Simulation summary

DFT (r2SCAN) gives ScMnFeSi2 [I-4m2, #119] a volume per atom of 14.3 A^3/atom.
DFT (r2SCAN) gives Y3SbP2 [P-3m1] a volume per atom of 25.0 A^3/atom.
r2SCAN+U predicts that CuRuO3 [Im-3] has a volume per atom of 10.1 A^3/atom.
r2SCAN+rVV10 gives C12H12Cl3FN4O3S [P1] a volume per atom of 11.1 A^3/atom.
DFT (r2SCAN) gives LiHoAuAl [F-43m, #216] a volume per atom of 18.1 A^3/atom.
r2SCAN+rVV10 gives KTl2PaS4 [P2/m, #10] a volume per atom of 28.1 A^3/atom.
DFT (r2SCAN) predicts that Hf2ZrNiRh2Al3 [Amm2, #38] has a volume per atom of 16.5 A^3/atom.
DFT (r2SCAN) gives Tl3Ba2PaO6 [C2/m, #12] a volume per atom of 20.3 A^3/atom.
DFT (r2SCAN) gives La5Ga [C2/m, #12] a volume per atom of 34.5 A^3/atom.
DFT (r2SCAN) predicts that CaPaWO6 [P-31c, #163] has a volume per atom of 14.2 A^3/atom.
DFT (r2SCAN) predicts that Ba2LaZrO6 [C2/m, #12] has a volume per atom of 16.8 A^3/atom.
r2SCAN+U predicts that Cu6CoO8 [Fm-3m] has a volume per atom of 12.1 A^3/atom.
DFT (r2SCAN) gives KCaCd2F8 [Pmmm] a volume per atom of 14.3 A^3/atom.
r2SCAN+U gives Li4Fe3Cr3Nb2O16 [Cm] a volume per atom of 10.3 A^3/atom.
Experiment gives C8H18Cl6N10P6 (P-1) a volume of 11.79 Å³/atom (120 K, diffraction). r2SCAN+rVV10 gives C8H18Cl6N10P6 [P-1] a volume per atom of 11.5 A^3/atom.
DFT (r2SCAN) gives La2Ir2Si2B [C2/m] a volume per atom of 19.6 A^3/atom.
DFT (r2SCAN) gives Cs2RbVO4 [P21/m] a volume per atom of 22.8 A^3/atom.
DFT (r2SCAN) gives Ti4MnRu3 [P4/mmm, #123] a volume per atom of 14.4 A^3/atom.
DFT (r2SCAN) gives Sr2Pt4Ga3Al [P-4m2] a volume per atom of 19.6 A^3/atom.
DFT (r2SCAN) predicts that Li6ZnBr8 [Fm-3m, #225] has a volume per atom of 21.8 A^3/atom.
DFT (r2SCAN) predicts that Hf2FeSi [Cmcm, #63] has a volume per atom of 16.4 A^3/atom.
DFT (r2SCAN) gives Y10RhAl3 [P63/mmc] a volume per atom of 27.6 A^3/atom.
r2SCAN+rVV10 gives LaPtSb [P3m1, #156] a volume per atom of 25.3 A^3/atom.
r2SCAN+U+rVV10 predicts that Fr2CuMoCl6 [Fm-3m, #225] has a volume per atom of 26.0 A^3/atom.
DFT (r2SCAN) predicts that CoPt2Zn [P4/mmm, #123] has a volume per atom of 13.8 A^3/atom.
r2SCAN+rVV10 gives C15H6BrF4N [P-1, #2] a volume per atom of 11.1 A^3/atom.
DFT (r2SCAN) gives CmSbS [P4/nmm, #129] a volume per atom of 24.7 A^3/atom.
DFT (r2SCAN) predicts that Tl2AgF6 [P42/mnm, #136] has a volume per atom of 17.0 A^3/atom.
DFT (r2SCAN) gives Y6AgAu5 [Cmmm] a volume per atom of 23.1 A^3/atom.
DFT (r2SCAN) gives TbHoSi2O7 [C2] a volume per atom of 13.0 A^3/atom.
DFT (r2SCAN) predicts that Sr2Cu3Zn2 [C2/m, #12] has a volume per atom of 20.8 A^3/atom.
DFT (r2SCAN) predicts that RbNiUS4 [P21/m, #11] has a volume per atom of 23.9 A^3/atom.